Computed values

| compound | experimental value | method | remark | result |
|---|---|---|---|---|
| Fm-3m Ag(110) on Fd-3m Y2Ti2O7(110) | - | r2SCAN+rVV10 with HSE06 band edges | this method failed a lab check: a barrier's change between two metals on one substrate | Schottky barrier height for electrons 0.885 eV; Schottky barrier height for holes 3.62 eV |
| P63/mmc Ti(0001) on R-3m Tl2O(0001) | - | r2SCAN+rVV10 | this method failed a lab check: work of separation | ideal work of separation (W_sep) 1.54 J/m^2 |
| 6H SiC(0001)B grown on rhombohedral MoS2(0001) | - | r2SCAN+rVV10 | - | ideal work of separation (W_sep) 0.668 J/m^2; d_min (film–substrate) 2.28 Å; potential step due to the interface dipole 0.261 eV |
| CuRhO2(10-14) on top of SnO2(110) | - | r2SCAN+rVV10 with HSE06 band edges | - | VBM of CuRhO2 relative to SnO2 2.47 eV; CBM of CuRhO2 relative to SnO2 1.91 eV |
| ZnSiAs2(110) grown on GdGaO3(001), coincidence cell 2 | - | r2SCAN+rVV10 | - | ideal work of separation (W_sep) 1.58 J/m^2; d_min (film–substrate) 1.72 Å; potential step due to the interface dipole 1.29 eV |
| Pd(111) contact to polar orthorhombic ZrO2(110) | - | r2SCAN+rVV10 with HSE06 band edges | this method failed a lab check: a barrier's change between two metals on one substrate | Schottky barrier height for electrons 2.73 eV; Schottky barrier height for holes 2.77 eV |
| Si(111) grown on Ta3N5(001) | - | r2SCAN+rVV10 | - | d_min (film–substrate) 1.81 Å |
| amorphous SiO2/HfO2 with an oxide layer of 50% Sc and 50% Ti | - | r²SCAN | a learned potential made the glass | change in threshold voltage -0.003 V; thickness increment Δt 2.26 Å; excess energy per cation over the crystalline oxide 0.189 eV |
| P4/mmm TiAl(110) on P-3m1 BaMg2Sb2(0001) | - | r2SCAN+rVV10 with HSE06 band edges | this method failed a lab check: a barrier's change between two metals on one substrate | Schottky barrier height for electrons 0.362 eV; Schottky barrier height for holes 0.804 eV |
| Cu(100) grown on BaO2(001) | - | r2SCAN+rVV10 | this method failed a lab check: work of separation | ideal work of separation (W_sep) 1.73 J/m^2 |
| TaN(10-10) (P-6m2) contact to ZnAl2O4(100) | - | r2SCAN+rVV10 with HSE06 band edges | this method failed a lab check: a barrier's change between two metals on one substrate | Schottky barrier height for electrons 0.912 eV; Schottky barrier height for holes 5.13 eV |
| V2GaC(10-10) contact to AlInAs2(100) [zincblende (110)] | - | r2SCAN+rVV10 with HSE06 band edges | this method failed a lab check: a barrier's change between two metals on one substrate | Schottky barrier height for electrons 0.437 eV; Schottky barrier height for holes 0.961 eV |
| interface of InxAl1−xAs (x = 0.4375) with InxAl1−xP (x = 0.9375), strained to In0.9375Al0.0625P (110) | - | HSE06+SOC | - | CBM of In0.9375Al0.0625P relative to In0.4375Al0.5625As -0.230 eV; VBM of In0.4375Al0.5625As relative to In0.9375Al0.0625P 0.192 eV; theoretical band gap of In0.4375Al0.5625As 1.56 eV; theoretical band gap of In0.9375Al0.0625P 1.52 eV |
| WC-type ZrTe | volume 23.63 Å³/atom (diffraction) | r²SCAN | - | V/N 24.3 Å3/atom |
| Pm-3m SmRh(100) on Pnnm InS(010), fit 2 | - | r2SCAN+rVV10 | this method failed a lab check: work of separation | ideal work of separation (W_sep) 2.75 J/m^2 |
| Ca2SnO4(101) grown on SnO2(100), coincidence cell 2 | - | r2SCAN+rVV10 | - | ideal work of separation (W_sep) 1.39 J/m^2; d_min (film–substrate) 2.07 Å; potential step due to the interface dipole -2.08 eV |